Computed values

1. CHfNNb (P-6m2), neutral N vacancy, 32-atom cell: PBEsol mean outward relaxation of the nearest neighbours around the defect -0.007 angstrom, largest atomic shift in the host crystal 0.074 angstrom
2. Ta2O5 (Cmmm), (100) surface, 9.7 Å film: HSE06@PBE calculated smallest valence-to-conduction band gap at the same k-point 4.255 eV; vs experiment: bulk Ta2O5 (Amm2): band gap = 4.0 eV (powder, diffuse reflectance)
3. t-hafnium dioxide, (1 0 0)-oriented surface, 3.6 Å film: PBEsol (remark: doubtful: it includes the strain energy of another functional's geometry) surface energy σ 1.0 J m-2
4. Hf2Sn2TeS3Se4, sheet: LDA (remark: doubtful: it includes the strain energy of another functional's geometry) mixing enthalpy ΔH_mix with respect to HfSnS2Se2 and HfSnTe2Se2 in the same 2D structure 5.568 meV/atom
5. tetragonal tungsten disilicide, (1 1 0)-oriented surface, 9.1 Å film: PBEsol ⟨d_NN⟩ 2.525 angstrom, film thickness measured between the outermost atomic centers 6.909 angstrom, shortest interatomic contact 2.495 angstrom
6. scheelite-type lead(II) tungstate: PBE0@PBE calculated energy gap 5.0 eV; vs experiment: optical gap = 4.3 eV (exciton peak from polarized reflectivity)
7. tungsten cobalt boride (W2CoB2) (Immm): MACE-MPA-0 (machine-learned potential) V/N 10 Å3/atom; vs experiment: volume = 10.26 Å³/atom (diffraction)
8. AlGa2InO8Zn2 (C2/m): PBEsol average nearest-neighbor distance around In (CN = 6) 2.134 angstrom, average nearest-neighbor distance around Al (CN = 6) 1.948 angstrom
9. Se7TeW4 (Pm), neutral Te antisite on the Se site (site 7 of 7), 24-atom cell: PBE+D3(BJ) mean outward relaxation of the nearest neighbours around the defect 0.044 angstrom, largest atomic shift in the host crystal 0.070 angstrom
10. WRuO4, (100) film, about 10 Å thick ({110} on the underlying tetragonal axes), with S for the outermost O: HSE06 calculated energy gap 0.0 eV
11. gallium indium oxide (GaIn3O6) (R3): PBE+D3 calculated energy gap 1.1 eV
12. Hg2STe (R3m), (11-20)-oriented surface, 6.5 Å film: PBE+D3 electron affinity (EA) 4.3 eV
13. CoGeRuSi (P21), (1 0 0)-oriented surface, 13.9 Å film: PBEsol surface energy σ 2.2 J m-2
14. D019 Cd3Mg (P63/mmc): PET-OMat-S (machine-learned potential) V/N 22 Å3/atom; vs experiment: volume = 21.22 Å³/atom (diffraction)
15. Ag2PS6Sb (Cm): PET-MAD-S 1.6 (machine-learned potential) Debye temperature Θ_D from the average sound velocity 162.8 K
16. L10 iron platinum, (1 1 0)-oriented surface, 9.5 Å film: PBEsol ⟨d_NN⟩ 2.612 angstrom, film thickness measured between the outermost atomic centers 7.523 angstrom, shortest interatomic contact 2.597 angstrom